formula	space group	case	functional	remark	result	measured
InAl3Sb4	P3m1	-	DFT-PBEsol	-	V/N 30.4 Å3/atom	-
Zn2Ga2Sn2Bi5Sb	C2	-	DFT-PBEsol	-	bulk modulus K 42 GPa	-
Ta3WNi2	Fmm2	-	PBEsol+DMFT	-	theoretical electronic band gap 0.00 eV	-
PbSi5C6	C222	-	DFT-r2SCAN	-	V/N 11.4 Å3/atom	-
NbMoN	P4/nmm	(001)-plane biaxial strain: -2%	BLYP	-	electronic density of states near the Fermi level (within about 0.2 eV) 0.304 states/eV per atom; ΔE vs. the undeformed cell 19.02 meV/atom; average of the two in-plane principal stresses (tension taken as positive) -11.96 GPa	-
SrPbSO6	P312	-	SevenNet-l3i5+D3(BJ) (machine-learned potential)	-	E_form -1.40 eV per atom	-
Al2SnSe	I-42d	using the Al2SnTe cell parameters	DFT-r2SCAN	doubtful	ε∞ (isotropic average) 12.07; mean long-wavelength refractive index 3.474	-
AlB2-type manganese diboride	-	applied [0001]–[11-20] shear of +2.25%	PBEsol+DMFT	-	largest paramagnetic-state d-shell local moment at long times 1.809 Bohr magnetons; instantaneous d-shell moment (maximum over sites) 2.496 Bohr magnetons	-
Be2Sn2BiSb3	C2	-	SCAN	doubtful: it includes the strain energy of another functional's geometry	E_form 0.05 eV per atom	-
Ti2HfC	P63/mmc	using the Ti2AlC cell parameters	DFT-r2SCAN	-	electronic density of states near the Fermi level (within about 0.2 eV) 0.561 states/eV per atom	-
Rb4SSe	P4/mmm	+1% biaxial strain in the (001) plane	HSE03+SOC	without LO-TO splitting	highest-frequency Γ mode without LO–TO splitting 151 cm⁻¹	-
corundum-type gallium(III) oxide	-	(10-10)-plane biaxial strain: +1%	HSE06+BSE	-	refractive index at λ = 589 nm from the Bethe–Salpeter equation 2.050	Ga2O3 (R-3c): refractive index 2.01 (film, 269 nm, at 633 nm, spectroscopic ellipsometry)